Simulation summary

GFN1-xTB (tight binding) predicts that B2NAs [C2/m] has an atomic volume of 10.2 Å3/atom. DFT-r2SCAN gives YScSi$_{2}$O$_{7}$ [No. 5] (+1.2% biaxial strain in the (001) plane) (remark: without LO-TO splitting) an ω$_{max}$(Γ) of 1050 cm⁻¹. DFT-PBE gives Na$_{2}$LiCo$_{3}$O$_{6}$ [No. 12] (-1.5% biaxial strain in the (001) plane) a longest O bond length in the first coordination shell of 1.979 angstrom and a perpendicular strain ε$_{⊥}$ along the (001) normal of 1.327 %. DFT-HSE06 gives Sn$_{4}$PtS$_{10}$ [No. 164] a calculated band-gap energy of 1.35 eV. r2SCAN+D3(BJ) predicts that niobium tetrabromide [No. 12] (+1.5% biaxial strain in the (100) plane) has a strain energy E$_{s}$ of 1.665 meV/atom and a mean in-plane normal stress in the tension-positive convention of 0.664 GPa. DFT-r2SCAN predicts that ordered Sc$_{0.5}$Al$_{0.5}$BN$_{2}$ [No. 156] has an atomic volume of 9.1 Å3/atom. DFT-PBEsol gives Ag$_{2}$MnGeSe$_{4}$ [No. 121] (on the lattice of Ag2MnGeTe4) a magnetic moment of 0.62 μ_B/atom. DFT-PBE predicts that MgSiP2 [Pna21] has a calculated direct band gap of 1.948 eV. When MgSiP2 (chalcopyrite, I-42d) is measured, the band gap is 2.03 eV (298 K, pseudodirect, E perpendicular to c, photoconductivity). WC gives K$_{2}$TlScBr$_{6}$ [No. 225] (at 4 GPa) a calculated direct band gap of 2.098 eV. HSE06@PBE predicts that lithium selenate [No. 63] has a calculated band-gap energy of 5.56 eV. HSE06@PBE gives GaAl$_{2}$N$_{3}$ [No. 8] (+0.75% biaxial strain in the (010) plane) a calculated direct band gap of 4.635 eV. In the lab, GaAl2N3 (alloy, P63mc) shows a band gap of 4.87 eV (film, optical transmittance and reflectance). DFT-PBEsol gives Ga$_{3}$BAs$_{3}$Sb [No. 8] an atomic volume of 21.8 Å3/atom. DFT-PBE gives ordered Zr$_{0.25}$Ti$_{0.75}$Si$_{0.5}$Ge$_{0.5}$ [No. 6] (at 4 GPa) an atomic volume of 15.9 Å3/atom. DFT-PBE predicts that zinc-blende hafnium carbide has a calculated direct band gap of 0.290 eV. DFT-PBEsol gives RuSTe [No. 8] (+2% biaxial strain in the (001) plane) an electronic density of states near the Fermi level (within about 0.2 eV) of 0.579 states/eV per atom, a strain energy E$_{s}$ of 9.578 meV/atom and a mean in-plane normal stress in the tension-positive convention of 3.888 GPa. DFT-HSE06 predicts that TiWO$_{5}$ [No. 31] (+1.6% biaxial strain in the (001) plane) has a calculated direct band gap of 3.499 eV. PET-OMat-S (machine-learned potential) predicts that RbAgCl$_{2}$ [No. 164] has an elastic stiffness coefficient c$_{11}$ of 33.38 GPa, an elastic stiffness coefficient c$_{12}$ of 20.42 GPa, an elastic stiffness coefficient c$_{13}$ of 16.82 GPa, an elastic stiffness coefficient c$_{33}$ of 47.26 GPa and an elastic stiffness coefficient c$_{44}$ of -0.60 GPa. MACE-MPA-0 (machine-learned potential) gives YLuO3 [P63/mmc] (-3.6% uniaxial strain along [0001]) a strain energy E$_{s}$ of 10.38 meV/atom and a uniaxial normal stress (compression negative) of -6.190 GPa. DFT-PBE predicts that CuPt-ordered In$_{0.5}$Ga$_{0.5}$As [No. 160] has an atomic volume of 26.8 Å3/atom. DFT-PBEsol gives scandium aluminate [No. 161] (-2.4% uniaxial strain along [0001]) a unit-cell edge length a of 5.092 angstrom, a c-axis lattice parameter of 12.83 angstrom, a volumetric mass density of 4.149 g cm⁻³, an avg. NN distance r$_{NN}$ of 1.909 angstrom, a minimum first-shell coordination distance d$_{min}$ of Sc of 2.056 angstrom and a longest Sc bond length in the first coordination shell of 2.207 angstrom. Experiment gives unstrained ScAlO3 (perovskite, Pnma) a density of 4.28 g/cm³. DFT-r2SCAN gives ScCu$_{3}$Se$_{3}$ [No. 148] (+3% biaxial strain in the (0001) plane, other dimensions held) (remark: doubtful: the result may have an error that comes from the set-up or the analysis) an orientationally averaged effective hole mass (harmonic average) of 0.550 m_0. DFT-PBEsol predicts that Li2RbBiI6 [Fm-3m] has a calculated band-gap energy of 2.39 eV. DFT (LDA) gives Cs$_{2}$CdF$_{2}$Cl$_{2}$ [No. 123] an orientationally averaged effective hole mass (harmonic average) of 0.986 m_0. DFT-PBE gives ordered PbZr$_{0.5}$Ti$_{0.5}$O$_{3}$ [No. 25] (-2.4% biaxial strain in the (010) plane) a longest Ti bond length in the first coordination shell of 2.007 angstrom and a perpendicular strain ε$_{⊥}$ along the (010) normal of 1.725 %. SevenNet-l3i5 (machine-learned potential) predicts that Hf$_{3}$V$_{2}$N$_{5}$ [No. 71] has an atomic volume of 10.7 Å3/atom. PBE+U predicts that the neodymium iron cobalt oxide NdFe3Co4O12 [P1] has an E$_{f}$ of -1.66 eV/atom. PET-OMAD-S (machine-learned potential) predicts that Na$_{2}$CuInP$_{2}$ [No. 115] (remark: without LO-TO splitting) has an ω$_{max}$(Γ) of 296 cm⁻¹. PET-OMAD-S (machine-learned potential) gives wadsleyite (magnesium orthosilicate) [No. 74] (-0.5% uniaxial strain along [001]) a strain energy E$_{s}$ of 0.162 meV/atom and a uniaxial normal stress (compression negative) of -1.097 GPa. DFT-PBE predicts that ordered Zr$_{0.25}$Ti$_{0.75}$N [No. 65] has an electronic density of states near the Fermi level (within about 0.2 eV) of 0.443 states/eV per atom. vdW-DF-C09 predicts that Ir$_{7}$Pt [No. 65] (-1.2% biaxial strain in the (010) plane) has an electronic density of states near the Fermi level (within about 0.2 eV) of 0.956 states/eV per atom, a strain energy E$_{s}$ of 6.629 meV/atom and a mean in-plane normal stress in the tension-positive convention of -6.893 GPa. DFT-PBE gives NaLuSe$_{2}$ [No. 166] (on the lattice of NaLuS2) a calculated band-gap energy of 1.49 eV. DFT-HSE06 gives ordered Hf$_{0.5}$Zr$_{0.25}$Ti$_{0.25}$O$_{2}$ [No. 21] (+1.5% biaxial strain in the (001) plane) a calculated direct band gap of 4.665 eV.